First-principles data

Si₂GeSn [P3m1, #156], (112̄0) slab, 6.2 Å film with H-terminated surfaces by HSEsol => calculated Eg 2.44 eV
δ-Al3Ni2 [P-3m1], (0001) surface, 9.8 Å film by PW91 => calculated Eg 0.00 eV
MgCd2ZnS4 [Cm], (010) surface, 6.0 Å film by GGA-PBEsol => calculated Eg 2.45 eV
Ba₅P₄ [Pnma, #62], (001) slab, 8.4 Å thin film by HSE => calculated Eg 1.24 eV
AgAs₂ [Pnnm, #58], (001) slab, 4.5 Å thin film by GGA-PBE => calculated Eg 0.00 eV
In₃Al₂GaSe₃Te₃, nanosheet by HSE => calculated Eg 1.30 eV
SrZrO₃ [Pnma, #62], (001) slab, 8.6 Å thin film by HSE06@PBE (remark: doubtful: a single step from semilocal orbitals may not be sound here) => calculated Eg 5.24 eV
β-LiGaO₂, (100) slab, 10.8 Å thin film by DFT-LDA => calculated Eg 1.92 eV [observed: bulk LiGaO2 (Pna21): band gap 5.6 eV (powder, optical band gap)]
Co₂PtNi₂ [R3m, #160], (112̄0) slab, 7.7 Å thin film by GGA-PBEsol => calculated Eg 0.00 eV
LiMgN [P42/mmc], (101) surface, 11.5 Å film by HSE06@PBE => calculated Eg 2.24 eV [observed: bulk LiMgN (alloy, Fm-3m): band gap 3.2 eV (photoacoustic spectroscopy)]
Cd₂SSe [P3m1, #156], (112̄0) slab, 4.2 Å thin film by GGA-PBEsol => calculated Eg 2.27 eV
Al₄In₂P₂As₃Sb [Cm, #8] by SCAN => calculated Eg 1.14 eV
Ta3CN2 [Amm2], (010) surface, 13.5 Å film by GGA-PBE => calculated Eg 0.00 eV
GaAlSb₂ [Cm, #8] by HSE06@PBE => calculated Eg 1.06 eV
CdI2-type HfSe₂, nanosheet, 3-layer stack by HSE06@PBE => calculated Eg 1.15 eV [observed: bulk HfSe2 (CdI2 type, P-3m1): band gap 1.13 eV (indirect, optical absorption)]
Nb2AsP [Imm2], (100) surface, 6.7 Å film by optB88-vdW => calculated Eg 0.00 eV
PbGe₃SSe₃ [Pm, #6] by GLLB-SC => calculated Eg 1.28 eV
BeZrB [P-6m2], (11-20) surface, 6.8 Å film by r²SCAN => calculated Eg 0.00 eV
Al₂PSb [P4̄m2, #115] by HSE => calculated Eg 1.26 eV
Sn2GeSe6, sheet by HSE06+D3(BJ) => calculated Eg 1.02 eV
GaH₃ [Fd3̄m, #227] by LDA (VWN) => calculated Eg 0.00 eV
3C-SiC [F4̄3m, #216], (110) slab, 13.9 Å film with H-terminated surfaces by HSE06@PBE => calculated Eg 2.62 eV [observed: bulk SiC (3C, F-43m): band gap 2.36 eV (298 K)]
Cd2V2O7 [C2/m] by GGA-PBE => calculated Eg 2.43 eV
Ba₄F₄ICl₃ [I4mm, #107] by r2SCAN+D4 => calculated Eg 5.19 eV